compound; symmetry; case; lab value; method; remark; result
(0001)-oriented hexagonal close-packed lithium surface; -; slab thickness = 10.0 Å; -; LDA; doubtful: it includes the strain energy of another functional's geometry; surface formation energy 0.53 J/m²
(110)-oriented zinc-blende cadmium oxide surface; -; slab thickness = 9.1 Å; -; r²SCAN+D4; -; conduction band minimum below the vacuum level 5.05 eV
ordered Hf₀.₅Zr₀.₅O₂; Pmmn; -; -; HSE06@PBE; -; computed smallest direct gap 6.256 eV
Cd₁₂S₉TeSe₂; P31m; -; -; r²SCAN; -; "directionally averaged hole effective mass (harmonic mean) 0.376 mₑ; mixing energy relative to Cd₄S₃Se and Cd₄S₃Te in the P3m1 structure -0.798 meV per atom"
chromium(III) fluoride; R3̄c; neutral interstitial H atom, 32 atoms/cell; -; SCAN; -; "total spin magnetic moment of the cell 25 μ_B; highest spin moment of any atom 3.043 μ_B"
Zn₆SSe₅; Cm; -; -; HSE06@PBE; -; computed band gap 2.23 eV
(110)-oriented Zn₂CuAg surface; P4/mmm; slab thickness = 8.5 Å; -; LDA; -; work function 4.91 eV
TaMoSe4; Cm; sheet, 1 layer; -; rVV10; -; work function 5.53 eV
(100)-oriented ordered CdS₀.₆Se₀.₄ surface; I4̄m2; slab thickness = 8.4 Å; -; r²SCAN; -; ionization potential 6.07 eV
Na2Au2PbGe; Cm; -; -; r²SCAN; -; computed band gap 0.00 eV
Ru₄HfSrSi₄; C2/m; -; -; PET-MAD-S 1.6 (machine-learned potential); -; lowest Γ-point phonon frequency excluding acoustic modes (imaginary reported as negative) 35.78 cm^-1
(112̄0)-oriented lanthanum lutetium oxide surface; P3m1; slab thickness = 7.5 Å; -; PBE0@PBE; -; ionization potential 5.89 eV
ordered In₀.₅Ga₀.₅N; Pmc2₁; -; In0.5Ga0.5N (alloy, wurtzite, P63mc): band gap 1.75 eV (film, 295 K, optical absorption); HSE06; -; computed band gap 1.61 eV
(110)-oriented beta-tin silicon surface; -; slab thickness = 16.9 Å; -; PBEsol; -; N(E) within ~0.2 eV of E_F 0.437 states/eV per atom
ordered Ga₀.₅Al₁.₅O₃; Cm; neutral O vacancy (site 1 of 6), 30-atom supercell, elemental reference states; -; r²SCAN; doubtful: it includes the strain energy of another functional's geometry; energy of formation 5.44 eV
Pt2Rh; P-3m1; -; -; WC; doubtful: it includes the strain energy of another functional's geometry; enthalpy of formation 0.01 eV/atom